Simulation summary

crystal & symmetry & system & functional & remark & low-frequency dielectric constant & observed \\
\hline
BaPdF$_{6}$ & Fm$\bar{3}$m & - & DFT-r2SCAN & - & 4 & - \\
Be$_{3}$HgTe$_{4}$ & P$\bar{4}$3m & +1.5% biaxial strain parallel to (110) & DFT-PBEsol & doubtful & 12 & - \\
AgAlSe$_{2}$O$_{8}$ & C2/m & - & DFT-r2SCAN & - & 8 & - \\
SnC & P4$_{2}$/mnm & - & r2SCAN+D3(BJ)-ATM & doubtful & 12 & - \\
Cd$_2$Al$_2$SiGeN$_6$ & P1, triclinic & - & DFT-PBEsol & - & 11 & - \\
AgTaO$_{3}$ & C2/m & (010)-plane biaxial strain: +1.6%, cell clamped out of plane & DFT-PBEsol & - & 14 & unstrained AgTaO3 (R3c): static permittivity 150 (powder, dielectric measurement at 1 MHz) \\
Au3NbSe2Te2 & Cmm2 & on the lattice of Ag3NbSe2Te2 & DFT-PBEsol & doubtful & 10 & - \\
Ca$_{4}$NSbTe & Cmcm & - & DFT-PBEsol & doubtful & 19 & - \\
chalcopyrite MgGeP$_{2}$ & - & uniaxial strain ∥ [001]: +1.6% & r2SCAN+D3(BJ) & - & 11 & - \\
ordered AlSBr$_{0.5}$I$_{0.5}$ & Pmm2 & - & r2SCAN+D4 & - & 9 & - \\
Cs$_{5}$CuO$_{2}$Te & P4/mmm & - & DFT-r2SCAN & doubtful & 10 & - \\
CsLi2TeBr & I4mm & - & DFT-PBEsol & - & 9 & - \\
AgAlTe2 & P-4m2 & - & DFT-PBEsol & doubtful & 11 & - \\
Li$_{2}$BeSiTe$_{4}$ & I$\bar{4}$ & - & DFT-r2SCAN & - & 8 & - \\
K2Tl2Se3S & Fmm2 & - & DFT-r2SCAN & - & 12 & - \\
CuBC4N4 & P-43m & -2.4% biaxial strain in the (001) plane & r2SCAN+D4 & - & 3 & - \\
Na$_{6}$H$_{4}$IBr & C2/m & - & DFT-PBEsol & - & 13 & - \\
Y2ScAu3O6 & C2/m & - & DFT-PBEsol & - & 14 & - \\
ordered Cs$_{0.5}$K$_{0.5}$LiO & Cm & - & DFT-PBEsol & - & 11 & - \\
GaP & P4$_{2}$/mnm & - & DFT-r2SCAN & - & 11 & GaP (cubic, F-43m): static permittivity 11.11 \\
ordered LiMg$_{0.5}$Zn$_{0.5}$H$_{3}$ & R3 & at 6 GPa & DFT-PBEsol & - & 13 & - \\
ordered ZnGeP$_{0.5}$As$_{1.5}$ & C2 & - & DFT-r2SCAN & doubtful & 14 & - \\
BeGaAlSe$_{4}$ & I$\bar{4}$ & - & DFT-r2SCAN & - & 9 & - \\
Na2HfCl2Br4 & C2/m & - & DFT-r2SCAN & - & 7 & - \\
K$_{2}$TeBr$_{4}$I$_{2}$ & I4/m & +1.5% biaxial strain parallel to (001) & DFT-r2SCAN & - & 9 & - \\
ordered Cs$_{0.5}$Na$_{0.5}$MgAs$_{0.75}$P$_{0.25}$ & I4mm & - & DFT-r2SCAN & - & 12 & - \\
Y$_{2}$Se$_{3}$ & R$\bar{3}$c & - & DFT-PBEsol & - & 18 & - \\
α-cristobalite GeO2 & P41212 & -1% biaxial strain in the (100) plane & DFT-r2SCAN & - & 5 & unstrained GeO2 (P42/mnm): static permittivity 14.5 (single crystal, in the basal plane, infrared reflectance) \\
NaIrTe$_{2}$ & P6$_{3}$/mmc & - & DFT-PBEsol & doubtful & 23 & - \\
Rb$_{2}$LiIrCl$_{6}$ & I4/m & - & DFT-r2SCAN & doubtful & 13 & - \\
Mg2SnSiN4 & I-42m & -1.5% uniaxial strain along [100] & DFT-r2SCAN & - & 9 & - \\
Mg$_{3}$Te$_{2}$S & Cc & - & DFT-r2SCAN & - & 7 & - \\